RPA@r2SCAN gives HfZrNb2 [Cmm2] an enthalpy of formation of 0.11 eV per atom.

r2SCAN gives Ru3Co2Ni [P3m1] (remark: doubtful: it includes the strain energy of another functional's geometry) an enthalpy of formation of 0.11 eV per atom.

PBEsol gives NbWIr6 [P-3m1] (2/2 superlattice) an enthalpy of formation of -0.50 eV per atom.

When RhAl (Pm-3m) is measured, the formation enthalpy is -212.7 kJ/mol (powder, direct synthesis calorimetry). r2SCAN+rVV10 predicts that CsCl-type RhAl has an enthalpy of formation of -1.16 eV per atom.